Calculated properties

At the a study of an altermagnet's splitting in HSE06 (with r²SCAN+U+rVV10's k-mesh correction) level, Cl3 K1 Ni1 (Pnma, #62) (remark: from a coarse k-mesh) shows an average altermagnetic spin splitting (HSE06) of 0.010 eV. According to DFT (r2SCAN), Co1 P1 Ta4 (P4/mcc, #124) has a cell volume per atom of 15.4 Å^3/atom. According to DFT (PBE), B2 Fe9 Mn3 P4 (P-62m, #189) has a magnetic moment per atom of 1.38 μB per atom. At the r²SCAN+U level, Ca1 O8 V2 Y2 (P-42_1m, #113) shows a magnetic moment per atom of 0.00 μB per atom. At the spin-polarised G0W0 from HSE06 (with PBE+U's spin-orbit coupling added) level, Mn1 O1 (I-4m2, #119) (start: HSE06) shows a HSE06+G0W0 band gap with spin-orbit coupling of 2.36 eV, a conduction-band-edge exchange splitting ΔEex (G₀W₀/HSE06 + SOC) of 0.00 eV and an E(lowest empty d) − E_CBM (G₀W₀/HSE06 + SOC) of 2.98 eV. According to r²SCAN+rVV10, Mg1 Mn1 Te3 V1 (P-6c2, #188) has a formation energy of -0.71 eV/atom. At the hybrid DFT (HSE06) level, F8 Lu2 Pb1 (P-1, #2) shows a formation energy of -3.67 eV/atom. In experiments on C1 Ca1 O3 (R-3c), the volume is 12.25 Å³/atom (295 K, diffraction). According to optB86b-vdW, C1 Ca1 O3 (P6_322, #182) has a cell volume per atom of 12.4 Å^3/atom.